DFT results

GGA-PBEsol predicts that TaAs (I41md) (+0.8% biaxial strain in the (001) plane) (remark: without LO-TO splitting) has a highest zone-center phonon of 257 cm-1. Measurements on unstrained TaAs (non-centrosymmetric body-centred tetragonal, I41md) find a highest zone-centre phonon of 260.9 cm⁻¹ (single crystal, 300 K, polarized Raman scattering).
LDA gives PdCuAgGe (F-43m, #216) a density of states within about 0.2 eV of the Fermi level of 0.365 states/eV per atom and a mean Fermi velocity of 7.719 10⁵ m/s.